Calculated properties

Formula & Symmetry & Case & Functional & Remark & Result & experiment \\
\hline
Hf2Ti3N5 & R-3m & +2% uniaxial strain along [0001] & DFT (PBEsol) & - & mean transverse strain ε$_{trans}$ -0.549 % & - \\
WMoS4 & - & sheet & DFT (r2SCAN) & - & electron affinity χ 4.09 eV & - \\
InGa3O6 & Cm & - & SevenNet-l3i5 (machine-learned potential) & - & atomic volume 11.9 Å³/atom & - \\
BaSrZrPbO$_6$ & F-43m & - & LAK & doubtful & hole conductivity effective mass (directional harmonic mean) 1.344 m₀ & - \\
GeSi$_4$C$_4$Sn & Imm2 & +3% biaxial strain parallel to (001) & DFT (PBE) & doubtful: the k-mesh, or the interpolation on it, may be too coarse & DOS near E$_F$ (about ±0.2 eV) 0.141 states/eV per atom & - \\
Pd$_4$GeSi & Pmmn & at a pressure of 6 GPa & DFT (r2SCAN) & - & atomic volume 14.1 Å³/atom & - \\
CsAsF6 & R-3 & - & DFT (PBE) & - & calculated band-gap energy 5.93 eV & - \\
Hf$_3$ZrTi$_2$N$_6$ & P-1 & +1.6% biaxial strain in (001), no Poisson relaxation & DFT (r2SCAN) & - & DOS near E$_F$ (about ±0.4 eV) 0.377 states/eV per atom; strain-induced change in total energy 10.53 meV per atom; avg. in-plane stress (+ = tension) 9.194 GPa & - \\
Ga$_2$SeS & P-6m2 & - & HSE06@PBE & - & calculated smallest valence-to-conduction band gap at the same k-point 1.878 eV & - \\
CuAlPt$_2$F$_{12}$ & P-1 & - & WC & doubtful: it includes the strain energy of another functional's geometry & heat of formation -1.83 eV atom⁻¹ & - \\
rutile chromium dioxide & - & -0.8% biaxial strain parallel to (110) & DFT (PBEsol) & - & a-axis lattice constant 4.390 Å; unit-cell edge length c 2.871 Å; density 5.041 g/cm^3; average distance from each atom to its closest neighbor 1.879 Å; shortest Cr–X distance (X in the first shell) 1.870 Å; longest Cr–X distance (X = first-shell neighbor) 1.892 Å & unstrained CrO2 (P42/mnm): a = 4.41 Å; unstrained CrO2 (tetragonal, P42/mnm): density 4.89 g/cm³ (298 K) \\
Cd$_2$SSe & R-3m & - & rev-vdW-DF2 & doubtful & DOS near E$_F$ (about ±0.2 eV) 0.127 states/eV per atom & - \\
GaAl$_2$PAs$_2$ & P3m1 & -3.6% biaxial strain parallel to (0001) & GW (G0W0 from PBE) & - & calculated smallest valence-to-conduction band gap at the same k-point 2.510 eV & - \\
TiBiLa2O6 & R3 & - & LAK & doubtful: it includes the strain energy of another functional's geometry & heat of formation -3.04 eV atom⁻¹ & - \\
MnPdPtNi & Pmmm & at 16 GPa & DFT-LDA & - & magnetic moment per atom 1.10 μB/atom & - \\
MoReTe$_4$ & - & two-dimensional (2D) nanosheet & DFT (PBE) & - & vacuum work function 4.42 eV & - \\
BN (boron nitride) & P-6m2 & initially P-6m2 & rev-vdW-DF2 & - & heat of formation -1.37 eV atom⁻¹ & BN (hexagonal, P63/mmc): formation enthalpy -254.4 kJ/mol (298 K) \\
Co3Au3Al2 & Fmmm & - & DFT (r2SCAN) & - & DOS near E$_F$ (about ±0.2 eV) 0.446 states/eV per atom; DOS spin polarization near E$_F$ -14.34 %; largest local magnetic moment (spin contribution) 1.622 μB & - \\
Cd2CoBiO6 & Cmc21 & - & PBE+U & - & heat of formation -1.31 eV atom⁻¹ & - \\
3C-SiC & F-43m & +3% uniaxial strain along [110] & GW (G0W0 from PBE) & - & calculated band-gap energy 1.91 eV & unstrained SiC (beta, F-43m): band gap 2.4 eV \\
Pd$_3$PtNiSi$_5$ & P4mm & - & PET-OMat-S (machine-learned potential) & - & heat of formation -0.26 eV atom⁻¹ & - \\
beta-LiVAsO5 & - & under uniaxial strain of +1.5% in the [100] direction & SevenNet-0 (machine-learned potential) & - & strain-induced change in total energy 0.342 meV per atom; uniaxial tensile stress (negative in compression) 0.571 GPa & - \\
In3GaTe2Se2 & - & sheet, +2% uniaxial strain in its plane, at right angles to a shortest lattice vector, other dimensions held & hybrid DFT (HSE06) & - & electron affinity χ 4.08 eV & - \\
rhombohedral germanium telluride & - & - & DFT (PBE) & - & bulk modulus 33 GPa & bulk modulus 35 GPa (synchrotron powder XRD in a diamond anvil cell) \\
Ni$_5$Pd$_3$ & I4/mmm & -1% biaxial strain parallel to (001) & DFT (PBE) & - & a-axis lattice constant 5.245 Å; unit-cell edge length c 7.345 Å; density 10.07 g/cm^3; average distance from each atom to its closest neighbor 2.610 Å; shortest Pd–X distance (X in the first shell) 2.610 Å; longest Pd–X distance (X = first-shell neighbor) 2.623 Å & - \\
LiGaO$_2$ (lithium gallate) & Pna2$_1$ & - & DFT (PBEsol) & - & ε(0) 7.0 & static permittivity 8.5 (for longitudinal-wave transducer element) \\
Ca2SnTiO6 & Amm2 & - & DFT (PBE) & doubtful & hole conductivity effective mass (directional harmonic mean) 1.510 m₀ & - \\
CrZr$_2$N$_3$ & I4/mmm & - & DFT (PBEsol) & doubtful: it includes the strain energy of another functional's geometry & heat of formation -1.45 eV atom⁻¹ & - \\
YHgV$_3$O$_8$ & Cmc2$_1$ & - & DFT (r2SCAN) & - & magnetic moment per atom 0.00 μB/atom & - \\
Ru$_2$RhPt & P3m1 & uniaxial ε_[1-100] = -3.6%, ε$_⊥$ = 0 & DFT (PBE) & doubtful: the k-mesh, or the interpolation on it, may be too coarse & DOS near E$_F$ (about ±0.2 eV) 1.147 states/eV per atom & - \\
TaSi$_3$CGe$_3$ & Pmm2 & - & GFN1-xTB (tight binding) & - & DOS near E$_F$ (about ±0.2 eV) 0.584 states/eV per atom & - \\
WRuP$_2$Br$_2$ & P-6m2 & - & rev-vdW-DF2 & - & calculated band-gap energy 0.00 eV & - \\